{"compound": "D022 GaMn3", "system": "+3% uniaxial strain along [100]", "method": "DFT (PBEsol)", "volume [Å³/atom]": 12}
{"compound": "IrCuAl6", "space_group": "P-6m2", "system": "at 7.5 GPa", "method": "r2SCAN meta-GGA", "density of states within about 0.2 eV of the Fermi level [states/eV per atom]": 0.290}
{"compound": "AlB2-type HfB2", "space_group": "P6/mmm", "system": "+1.5% uniaxial strain along [0001]", "method": "r2SCAN meta-GGA", "theoretical band gap [eV]": 0.0, "measured": "unstrained HfB2 (P6/mmm): band gap 0 eV (a metal, no gap)"}
{"compound": "R8 Ge", "system": "at 2.5 GPa", "method": "GFN1-xTB (tight binding)", "volume [Å³/atom]": 22, "measured": "Ge (Fd-3m) at ambient pressure: volume 22.63 Å³/atom (diffraction)"}
{"compound": "Al5InP6", "space_group": "Cm", "method": "HSE06@PBE", "theoretical smallest direct gap [eV]": 2.597}
{"compound": "In2BrI", "space_group": "Cm", "system": "+1% biaxial strain in the (001) plane", "method": "HSE06@PBE", "theoretical smallest direct gap [eV]": 1.046}
{"compound": "GaAl2InO6", "space_group": "R3", "system": "+3% biaxial strain in the (0001) plane, other dimensions held", "method": "PBE+D3", "energy relative to the unstrained cell [meV/atom]": 27.23, "mean in-plane stress, positive in tension [GPa]": 13.62}
{"compound": "V2LiO5", "space_group": "Pnma", "method": "DFT (PBEsol)", "energy of formation [eV/atom]": -2.4}